DFT results

Formula & Symmetry & Case & measured & Theory & Remark & Calculated energy gap [eV] \\
\hline
ClO$_8$Pb$_2$Se$_2$V & P2$_1$ & with r2SCAN cell and atomic positions & ClO8Pb2Se2V (monoclinic): band gap 2.41 eV & LC-ωPBE & - & 7.53 \\
orthorhombic CuLiO$_4$V & - & - & optical gap 2.15 eV (single crystal, along b, ellipsometry on cooling) & revPBE & it relaxed far from the starting structure & 0.70 \\
Cs2SnI6 & Fm-3m & - & - & BEEF-vdW & - & 0.31 \\
BaMn$_2$P$_2$ & I4/mmm & - & - & vdW-DF3-opt2 & - & 0.00 \\
omeiite (As$_2$Os) & Pnnm & with r2SCAN cell and atomic positions & optical gap 0.9 eV (at 300 K, by optical reflection, on a polycrystal) & HISS & - & 1.57 \\
rock-salt EuS & - & - & optical gap 1.65 eV (absorption edge) & optB88-vdW & - & 0.00 \\
In$_2$Li$_2$S$_6$Si & Cc & with r2SCAN cell and atomic positions & optical gap 3.61 eV (at an unstated temperature) & PBE0 & - & 3.96 \\
Ga$_3$Ge$_2$O$_{10}$Pr$_3$S$_3$ & P$\bar{6}$2c & with r2SCAN cell and atomic positions & - & HISS & 4f levels left out & 5.27 \\
Se$_3$Zr & P2$_1$/m & structure relaxed with r2SCAN+rVV10 & optical gap 1.2 eV (Se3Zr type, optical absorption) & mBJ & - & 0.77 \\
Cs2TeI6 & Fm-3m & on the r2SCAN+rVV10 structure & optical gap 1.59 eV (approximate, UV-visible diffuse reflectance) & HISS & - & 1.88 \\
Cs$_2$Hg$_3$S$_4$ & Ibam & - & band gap 2.81 eV (direct) & r²SCAN0 & - & 3.81 \\
orthorhombic perovskite O$_3$ScTb & - & with r2SCAN cell and atomic positions & O3ScTb (Pnma): optical gap 5.61 eV (extrapolated as a direct edge, at an unstated temperature, by spectroscopic ellipsometry, on a film) & HSE06 & 4f levels left out & 6.33 \\